With AM05, we obtain for WMoN2 in P3m1 a density of states N(E) averaged over approximately EF ± 0.2 eV of 0.638 states/eV per atom, an arithmetic mean of the Voigt and Reuss shear moduli of 74.22 GPa, a polycrystalline Young's modulus (Hill) of 205.9 GPa, an elastic tensor component C11 of 370.1 GPa, an elastic tensor component C12 of 209.0 GPa and an elastic tensor component C13 of 257.1 GPa.

With DFT (LDA), we obtain for hexagonal SiC in P63/mmc, hexagonal (under uniaxial strain of -2% in the [11-20] direction) a density of states N(E) averaged over approximately EF ± 0.2 eV of 0.111 states/eV per atom, a strain-induced change in total energy of 6.057 meV/atom and a uniaxial stress (+ tensile, − compressive) of -11.84 GPa.

Calculations on Zr2Ti3N5 in I4/mmm with DFT (PBEsol) yield a density of states N(E) averaged over approximately EF ± 0.2 eV of 0.412 states/eV per atom.

Calculations on ZrTiSi2 in Pmm2 (at 5 GPa) with DFT (PBE) yield a density of states N(E) averaged over approximately EF ± 0.2 eV of 0.513 states/eV per atom and a mean Fermi velocity ⟨vF⟩ of 4.664 10⁵ m/s.

With DFT (PBE), we obtain for tetragonal HfZr2C3 in I4/mmm, tetragonal (with the lattice vectors of HfTa2C3) a density of states N(E) averaged over approximately EF ± 0.2 eV of 0.135 states/eV per atom, a directionally averaged bare plasma frequency of 3.159 eV, an unscreened plasma energy in the basal plane of 3.136 eV, a Drude ħω_p (c-axis component) of 3.206 eV, a direction-averaged ρλ of 31.70 10⁻¹⁶ Ω m² and a resistivity–mean free path product in the basal plane of 31.91 10⁻¹⁶ Ω m².

Calculations on orthorhombic Cu2NiSn in Amm2, orthorhombic (+2% isotropic strain within the (001) plane) with DFT (r2SCAN) yield a density of states N(E) averaged over approximately EF ± 0.2 eV of 0.407 states/eV per atom.

Calculations on Nb3Sb in Pm-3n (-1% uniaxial strain along [110]) with DFT (PBE) (remark: doubtful) yield a density of states N(E) averaged over approximately EF ± 0.2 eV of 0.489 states/eV per atom.

With r2SCAN+rVV10, we obtain for trigonal HfTe2 in P-3m1, trigonal a density of states N(E) averaged over approximately EF ± 0.2 eV of 0.145 states/eV per atom.

With DFT (PBE), we obtain for rhombohedral NiPt in R-3m, rhombohedral (+2% isotropic strain within the (0001) plane) a density of states N(E) averaged over approximately EF ± 0.2 eV of 1.497 states/eV per atom, a mean Fermi velocity ⟨vF⟩ of 3.133 10⁵ m/s, a degree of spin polarisation around EF of -65.25 %, a largest atomic spin magnetic moment of 0.789 Bohr magnetons and a mean in-plane stress σ∥ (positive = tensile) of 7.285 GPa. Experiment gives unstrained Ni0.5Pt0.5 (alloy, Fm-3m) an ordered moment of 0.28 μB (for Ni, magnetic diffuse neutron scattering).

With DFT (PBE), we obtain for a 2D sheet of MoReS4 (biaxial in-plane strain ε = +1.2%) a density of states N(E) averaged over approximately EF ± 0.2 eV of 0.588 states/eV per atom, a strain-induced change in total energy of 2.316 meV/atom and an avg. in-plane σ2D (tension > 0) of 0.948 N/m.

Calculations on MoGeSi in I4mm with DFT (PBE) yield a density of states N(E) averaged over approximately EF ± 0.2 eV of 0.138 states/eV per atom.

Calculations on α-Ti in P63/mmc, hexagonal with DFT (r2SCAN) yield a density of states N(E) averaged over approximately EF ± 0.2 eV of 0.906 states/eV per atom.

Calculations on tetragonal Ru4HfTiSi4 in P4/mmm, tetragonal with BLYP yield a density of states N(E) averaged over approximately EF ± 0.2 eV of 0.513 states/eV per atom.

With DFT (PBE), we obtain for monoclinic NbW2Mo3 in C2/m, monoclinic (-1.6% isotropic strain within the (001) plane) a density of states N(E) averaged over approximately EF ± 0.2 eV of 0.477 states/eV per atom.

With DFT (PBE), we obtain for tetragonal Fe3Co3Ga2C in P4mm, tetragonal (at p = 4.5 GPa) a density of states N(E) averaged over approximately EF ± 0.2 eV of 0.673 states/eV per atom, a degree of spin polarisation around EF of -64.86 % and a largest atomic spin magnetic moment of 2.254 Bohr magnetons.

With DFT (PBE), we obtain for trigonal PbSiCSn in P3m1, trigonal (with the lattice vectors of GeSiCSn) a density of states N(E) averaged over approximately EF ± 0.2 eV of 0.301 states/eV per atom.

With r2SCAN+D4, we obtain for AuBiH4 in Cmmm (at 3 GPa) a density of states N(E) averaged over approximately EF ± 0.2 eV of 0.214 states/eV per atom.

Calculations on a 2D sheet of TaW2S3Se3 with RPBE yield a density of states N(E) averaged over approximately EF ± 0.2 eV of 0.363 states/eV per atom.

Calculations on rhombohedral TaAsCl in R3m, rhombohedral (at p = 1 GPa) with DFT (PBEsol) yield a density of states N(E) averaged over approximately EF ± 0.2 eV of 0.466 states/eV per atom.

Calculations on rhombohedral SrLi3AuSb2 in R3m, rhombohedral with DFT (PBEsol) yield a density of states N(E) averaged over approximately EF ± 0.2 eV of 0.075 states/eV per atom.

With r2SCAN+D3(BJ), we obtain for Mg3Au in P63/mmc (-1.6% biaxial strain in the (0001) plane) a density of states N(E) averaged over approximately EF ± 0.2 eV of 0.277 states/eV per atom.

Calculations on cubic Laves phase HfZn2 with DFT (PBE) yield a density of states N(E) averaged over approximately EF ± 0.2 eV of 1.144 states/eV per atom.

Calculations on L10 AgAu with DFT (PBEsol) yield a density of states N(E) averaged over approximately EF ± 0.2 eV of 0.280 states/eV per atom and a mean Fermi velocity ⟨vF⟩ of 12.33 10⁵ m/s.

Calculations on tetragonal Li4Cu2GeSb in P-4m2, tetragonal with PBE+D3(BJ) yield a density of states N(E) averaged over approximately EF ± 0.2 eV of 0.216 states/eV per atom.

Calculations on B1 VC (with the lattice vectors of VN) with DFT (LDA) yield a density of states N(E) averaged over approximately EF ± 0.2 eV of 0.507 states/eV per atom and a mean Fermi velocity ⟨vF⟩ of 5.056 10⁵ m/s.

Calculations on cubic TiTa in Pm-3m, cubic with DFT (PBE) yield a density of states N(E) averaged over approximately EF ± 0.2 eV of 1.962 states/eV per atom and a mean Fermi velocity ⟨vF⟩ of 3.824 10⁵ m/s.

Calculations on Hf2Nb2N3 in R3m with optB88-vdW yield a density of states N(E) averaged over approximately EF ± 0.2 eV of 0.537 states/eV per atom.

Calculations on tetragonal TiSn2 in I4/mcm, tetragonal with DFT (r2SCAN) yield a density of states N(E) averaged over approximately EF ± 0.2 eV of 0.480 states/eV per atom.

Calculations on orthorhombic Ta2AsP in Imm2, orthorhombic (ε_biax = -2.25% in the (001) plane, all other strains zero) with DFT (LDA) (remark: doubtful) yield a density of states N(E) averaged over approximately EF ± 0.2 eV of 0.134 states/eV per atom.

Calculations on hexagonal La2AgCuSi2 in P-6m2, hexagonal with rSCAN yield a density of states N(E) averaged over approximately EF ± 0.2 eV of 0.545 states/eV per atom.

Calculations on monoclinic TaNb2CO2 in Cm, monoclinic (under uniaxial strain of +1% in the [010] direction) with PW91 yield a density of states N(E) averaged over approximately EF ± 0.2 eV of 0.518 states/eV per atom.

Calculations on HfWN2 in P-6m2 (-1.5% uniaxial strain along [1-100]) with DFT (PBEsol) yield a density of states N(E) averaged over approximately EF ± 0.2 eV of 0.391 states/eV per atom, a strain-induced change in total energy of 2.158 meV/atom and a uniaxial stress (+ tensile, − compressive) of -3.921 GPa.